When HfTiWCu (Imm2) is calculated with PBEsol, the cell volume per atom is 15.9 Å3/atom. We ran HSE06 on FeVY2O2Se4 (C2/m, No. 12) (remark: doubtful) and found that its cell volume per atom is 17.1 Å3/atom. When Co5Pd (P-3m1) is calculated with CHGNet 0.3.0 (machine-learned potential), the cell volume per atom is 11.9 Å3/atom. We ran r2SCAN+SOC on AgCa2Ba (P4/mmm, No. 123) and found that its cell volume per atom is 37.8 Å3/atom. We ran r2SCAN on MgGa2S2Te2 (C2) (remark: doubtful) and found that its directional harmonic mean hole mass ⟨1/m_h*⟩⁻¹ is 0.370 m0. We ran HSE06 on rock salt scandium nitride (Fm-3m, No. 225) (+1.5% uniaxial strain along [111]) (remark: without LO-TO splitting) and found that its highest-frequency Γ mode without LO–TO splitting is 302 cm-1. In the lab, ScN (Fm-3m) shows a highest zone-centre phonon of 340.7 cm⁻¹ (film, spectroscopic ellipsometry). We ran mTASK on Mg2Si (Fm-3m) and found that its theoretical minimum vertical band gap is 3.022 eV. In experiments on it, the smallest direct gap is 2.1 eV (fluorite, Γ15 to Γ1 transition, from optical spectra). We ran HSE06 on Ir2TaScCa (I-4m2, No. 119) and found that its heat of formation is -0.69 eV/atom. We ran WC on Ga2Pt4HfY (P-6m2, No. 187) and found that its DOS within ~0.2 eV of E_F is 0.482 states/eV per atom. When BaSeCl (Immm, No. 71) is calculated with r2SCAN, the volumetric mass density is 4.080 g/cm³, the mean nearest-neighbor separation is 2.892 Å, the a is 4.627 Å, the cell length b is 5.828 Å, the unit cell dimension c is 15.20 Å and the average Cl-site bond length (4 nearest neighbors) is 3.150 Å. When Ni2HfSi2 (Fmmm, No. 69) is calculated with HSE06, the DOS within ~0.4 eV of E_F is 0.355 states/eV per atom. When PbSnIn8 (C2/m, No. 12) (-2.4% biaxial strain in the (010) plane) is calculated with HSE12s (remark: doubtful: the k-mesh, or the interpolation on it, may be too coarse), the strain energy is 4.830 meV per atom.